NiAl3 [R-3m]
functional: PET-OMat-S (machine-learned potential)
volume: 14.5 Å³/atom

SnGe2 [P3m1], neutral H interstitial, 24-atom cell
functional: TPSS
remark: doubtful
density of states within about 0.4 eV of the Fermi level: 0.141 states/eV per atom

wurtzite MgO, (11-20) slab, 16.5 Å thin film
functional: HSE
electron affinity: 2.02 eV
experiment: MgO (Fm-3m): electron affinity 1 eV

FeCo2NiPd4 [Pm]
functional: MACE-MPA-0 (machine-learned potential)
bulk modulus: 176 GPa

MgCd2Zn2Te5 [Imm2], (010) slab, 6.7 Å thin film
functional: r²SCAN
ionization energy: 5.36 eV

TiNiGe2 [Pmn21], (110) slab, 9.8 Å thin film
functional: GGA-PBE
work function: 4.45 eV

LiSc [P4/nmm], (100) surface, 8.0 Å film
functional: GGA-PBEsol
density of states within about 0.2 eV of the Fermi level: 1.212 states/eV per atom

Rh, (111)-oriented film, thickness ≈ 11 Å
functional: GGA-PBEsol
lattice constant a: 2.675 Å
mean distance to the nearest neighbour: 2.646 Å
height between the outermost atoms: 8.636 Å

pyrite PdSe2, (001) slab, 15.8 Å thin film
functional: DFT-LDA
remark: doubtful: it includes the strain energy of another functional's geometry
surface energy: 0.52 J/m2

3R-WS2 [R3m], sheet, 5 layers
functional: PBE+D3(BJ)
computed band gap: 0.93 eV
experiment: WS2 (R3m): band gap 2.56 eV (film, 1 layer, UPS and inverse photoemission)

Cd4SSe3 [Cm], (010) slab, 10.6 Å thin film
functional: GGA-PBEsol
surface energy: 0.32 J/m2

Cs2AgYCl6 [Fm-3m], Sr substituting for Y, 1 in 4
functional: GGA-PBEsol
substitution energy: 2.09 eV